First-principles data

HfNb2VO8 in Pmmm | PET-OMat-S (machine-learned potential) (remark: doubtful: the cell and its end members may not have kept one structure) | ΔH<sub>mix</sub> relative to HfV<sub>3</sub>O<sub>8</sub> (Pmmm) and HfNb<sub>3</sub>O<sub>8</sub> (Pmmm): -86.30 meV per atom
PbO in P4/nmm, sheet, 2 layers | rVV10 | average nearest-neighbor distance ⟨d<sub>NN</sub>⟩: 2.361 angstrom | vertical height h between the lowest and highest atoms: 7.496 angstrom | average interlayer spacing: 5.080 angstrom
trigonal BaSi<sub>2</sub> in P-3m1, #164, (11-20) surface plane, 12.2-Å-thick slab | r²SCAN | electronic DOS in a window of about ±0.2 eV centered on the Fermi energy: 0.257 states/eV per atom
PdTiGe in P-62m, #189 | r²SCAN | unit cell dimension a: 6.594 angstrom | cell length c: 3.722 angstrom | D<sub>calc</sub>: 8.065 g/cm³ | average nearest-neighbor distance ⟨d<sub>NN</sub>⟩: 2.563 angstrom | separation of the closest pair of atoms: 2.477 angstrom [experimental value: a = 6.603, c = 3.7 Å (X-ray diffraction)]
Al2PAs in P3m1, (11-20) surface, 6.0 Å film | PBE | surface energy per unit area: 0.75 J m⁻²
ordered In<sub>0.5</sub>Ga<sub>0.5</sub>AlSe<sub>3</sub> in R3, #146, In<sub>i</sub><sup>×</sup>, 30-atom cell, chemical potentials of the pure elements | PBEsol (remark: doubtful) | energy of formation: 1.40 eV
vacancy-ordered double perovskite TiRb<sub>2</sub>Cl<sub>6</sub> in Fm-3m, #225, (1 1 1) surface plane, 5.9-Å-thick slab | WC | ionization potential: 6.65 eV
Zn<sub>6</sub>Cd<sub>3</sub>Mg<sub>3</sub>Se<sub>11</sub>S in P31m, #157 | PET-MAD-S 1.6 (machine-learned potential) | transverse acoustic velocity v<sub>T</sub> in polycrystalline form: 2.100 km s⁻¹ | θ<sub>D</sub>^el: 240.2 K
WGeSi in I4mm, #107 | PBEsol | unit cell dimension a: 3.257 angstrom | cell length c: 8.013 angstrom
ordered Hf<sub>0.25</sub>Ti<sub>0.75</sub>Si<sub>0.5</sub>Ge<sub>0.5</sub> in Pm, #6 | rev-vdW-DF2 (remark: doubtful: it includes the strain energy of another functional's geometry) | formation energy per atom: -0.67 eV atom⁻¹
galena (PbS) in Fm-3m, #225 | PBEsol | atomic volume: 25.6 Å³ per atom [experimental value: volume 26.15 Å³/atom (diffraction)]
Sn<sub>2</sub>CuAu in P-3m1, #164, (11-20) surface plane, 8.5-Å-thick slab | PBEsol | surface energy per unit area: 0.89 J m⁻²
Zn<sub>2</sub>MgSe<sub>3</sub> in P3m1, #156, Zn<sub>Mg</sub><sup>×</sup>, 24-atom cell, chemical potentials of the pure elements | MACE-MPA-0+D3(BJ) (machine-learned potential) | energy of formation: 1.08 eV
TiPbCl<sub>3</sub>I<sub>3</sub> in P3, #143, 2D sheet, 2 layers thick | LDA | cleavage energy: 0.15 J m⁻²
Nb<sub>2</sub>ScYO<sub>8</sub> in P2, #3 | PBEsol (remark: doubtful) | atomic volume: 11.6 Å³ per atom
ZrTiN2 in R-3m | PBE | unit cell dimension a: 3.133 angstrom | cell length c: 30.68 angstrom | D<sub>calc</sub>: 6.384 g/cm³ | average nearest-neighbor distance ⟨d<sub>NN</sub>⟩: 2.203 angstrom | separation of the closest pair of atoms: 2.165 angstrom
Ni in Fm-3m, (111) surface, 16.3 Å film | PBE | work function φ: 5.05 eV [experimental value: work function 5.35 eV (fcc, (111) face)]
Hf3N4 in I-43d, neutral Hf vacancy, 28-atom cell, N-rich | MACE-MPA-0 (machine-learned potential) | energy of formation: 5.25 eV
zinc blende HgTe, Sb<sub>Te</sub>, 1 of 16 replaced | r²SCAN (remark: doubtful: it includes the strain energy of another functional's geometry) | substitution energy E<sub>sub</sub>: 0.84 eV
WNbSe<sub>4</sub> in P-6m2, #187, V<sub>Nb</sub><sup>×</sup>, 24-atom cell, chemical potentials of the pure elements | r2SCAN+D3(BJ) | energy of formation: 4.51 eV
Cu<sub>5</sub>Ca in P6/mmm, #191, V<sub>Ca</sub><sup>×</sup>, 36-site supercell | LDA | electronic DOS in a window of about ±0.4 eV centered on the Fermi energy: 0.368 states/eV per atom
HfSiO4 in Cmmm, (010) surface, 9.8 Å film | HSE06@PBE | calculated E<sub>g</sub> (direct): 2.990 eV
Ti<sub>3</sub>CN<sub>2</sub> in I4/mmm, #139, (0 0 1) surface plane, 12.7-Å-thick slab | RPBE (remark: doubtful: it includes the strain energy of another functional's geometry) | surface energy per unit area: 0.79 J m⁻²
ordered Hf<sub>0.5</sub>Ti<sub>0.5</sub>C in R-3m, #166, O<sub>i</sub><sup>×</sup>, 28-atom cell, chemical potentials of the pure elements | PBE (remark: doubtful: it includes the strain energy of another functional's geometry) | energy of formation: 1.75 eV